Simulation summary

[DFT-PBEsol] calcium carbonate (CaCO₃) (space group R3̄c, No. 167), at 5 GPa: average volume per atom = 12 Å³/atom [experiment: CaCO3 (R-3c) at ambient pressure: volume = 12.29 Å³/atom (298 K, diffraction)]